Calculated properties

rhombohedral GeSiCSn (space group R3m), +2.4% biaxial strain in the (10-10) plane / PBE / calculated band gap E_g: 0.00 eV
tetragonal Ir2EuGe2 (space group I4/mmm) / PBE / highest spin magnetic moment among all atomic sites: 6.487 μ_B
tetragonal RhPt7 (space group P4/mmm) / SCAN (remark: doubtful: it includes the strain energy of another functional's geometry) / heat of formation: -0.04 eV per atom
trigonal AlIn2As2Sb (space group P3m1) / PET-MAD-S 1.6 (machine-learned potential) / average volume per atom: 28.5 Å³/atom
trigonal Ga8N5P3 (space group P3m1), -1.5% biaxial strain in the (0001) plane / PBE / strain-induced change in total energy: 5.201 meV per atom / mean in-plane stress (negative in compression): -3.752 GPa
trigonal MoTaTe4 (space group P-3m1) / LDA / calculated band gap E_g: 0.00 eV
orthorhombic ordered Zr0.5Ti0.5S2 (space group Pmmn) / PBE / average volume per atom: 25.3 Å³/atom
hexagonal LiCl (space group P6_3/mmc) / WC / heat of formation: -1.78 eV per atom [expt.: LiCl (phase not stated): formation enthalpy = -409 kJ/mol (standard enthalpy)]
Zn4S3Se (space group P3m1), +1.5% biaxial strain in the (11-20) plane, other dimensions held / PBEsol / lowest ω_opt(Γ) (< 0 if imaginary): 45.84 cm-1 / relative permittivity ε_r (electronic contribution, averaged over directions): 6.386 / n_avg (long-wavelength limit, mean over directions): 2.527
trigonal Mo2Nb (space group P-3m1) / PET-OMAD-S (machine-learned potential) / K_0: 224 GPa
rhombohedral BeK4PAs (space group R3m), +3.38% shear strain between [1-100] and [0001] / PBE (remark: doubtful) / hole effective mass m_h* harmonically averaged over directions: 2.619 mₑ
rhombohedral ordered Mg0.5Zn0.5Se (space group R3m), -1.5% uniaxial strain along [0001] / HSE06@PBE / calculated minimum direct band gap: 2.603 eV
tetragonal ZnSn2O3 (space group P4/nmm) / PBE+D3(BJ) / calculated band gap E_g: 0.00 eV
trigonal GaAl2N3 (space group P3m1) / AM05 / hole effective mass m_h* harmonically averaged over directions: 0.691 mₑ
CuSb2GaS5 (space group P3m1) / r2SCAN+D3(BJ) (remark: doubtful: it includes the strain energy of another functional's geometry) / heat of formation: -0.37 eV per atom
rhombohedral ordered Mg0.625Zn0.375Se (space group R3m) / MACE-MPA-0+D3(BJ) (machine-learned potential) / K_0: 74 GPa
polar orthorhombic ZrO2 / PBEsol / calculated band gap E_g: 3.86 eV [expt.: ZrO2 (phase not stated): band gap = 5.8 eV (indirect)]
rhombohedral GaInO3 (space group R32), -2.25% biaxial strain in the (10-10) plane / PBE / strain-induced change in total energy: 10.33 meV per atom / mean in-plane stress (negative in compression): -6.191 GPa
GeSi3O8 (space group C2/m), +1% biaxial strain in the (100) plane / HSE06@PBE / calculated minimum direct band gap: 5.712 eV
tetragonal TiHf2N2O (space group I4/mmm), at 4 GPa / PET-OMat-S (machine-learned potential) / average volume per atom: 11.0 Å³/atom
4H-ZnS, -2.25% biaxial strain in the (0001) plane / PBE / average volume per atom: 19.5 Å³/atom [expt.: unstrained ZnS (4-layer polytype, P63mc): volume = 19.81 Å³/atom (diffraction)]
trigonal Al2NP (space group P3m1) / PBE / theoretical density: 2.694 g/cm3 / mean nearest-neighbour distance: 2.037 Å / unit-cell parameter a: 3.486 Å / unit cell dimension c: 5.797 Å / average distance from the Al site to the atoms in its nearest-neighbour shell: 2.099 Å
orthorhombic NbIr2RuO8 (space group Cmm2) / PET-OMat-S (machine-learned potential) / average volume per atom: 11.3 Å³/atom
monoclinic CuCo2Ru (space group Cm), -1.5% biaxial strain in the (100) plane / PBE (remark: doubtful) / strain perpendicular to the (100) plane: 0.925 %
cubic ordered PbZr0.5Hf0.5O3 (space group Fm-3m) / PBE / average volume per atom: 14.5 Å³/atom
hexagonal NbTa2N3 (space group P-6), -0.75% biaxial strain in the (10-10) plane / PBE / average volume per atom: 11.4 Å³/atom
rhombohedral Li2SbNbO6 (space group R-3) / MACE-MPA-0 (machine-learned potential) (remark: without LO-TO splitting) / highest-frequency Γ mode without LO–TO splitting: 802 cm-1
fluorite-type CoSi2 (space group Fm-3m) / LDA / unit-cell parameter a: 5.274 Å / theoretical density: 5.212 g/cm3 / mean nearest-neighbour distance: 2.284 Å / min. Co–1NN distance: 2.284 Å / distance from cobalt to the furthest atom in its first coordination sphere: 2.284 Å [expt.: a = 5.36 Å (fluorite, 298 K), density = 4.9 g/cm³ (300 K)]
FeBi2SnO6 (space group Cm) / BLYP (remark: not the ground state; doubtful: it includes the strain energy of another functional's geometry) / heat of formation: -1.24 eV per atom
trigonal ordered Na0.5Li0.5VO2 (space group P-3m1) / PBE / hole effective mass m_h* harmonically averaged over directions: 0.944 mₑ / G_H: 113.0 GPa / E_Hill: 274.8 GPa / C11: 382.7 GPa / C12: 107.6 GPa
hexagonal Cu3Ru (space group P-6m2), on the lattice of NiCu3 / PBE / near-Fermi-level density of states (DOS, window half-width ≈ 0.2 eV): 0.700 states/eV per atom / mean Fermi speed: 4.870 10⁵ m/s
hexagonal TlInCu2Co2 (space group P-6m2) / PBE / total DOS at the Fermi energy: 0.617 states/eV per atom / spin polarization ratio near the Fermi energy: -32.57 % / highest spin magnetic moment among all atomic sites: 1.284 μ_B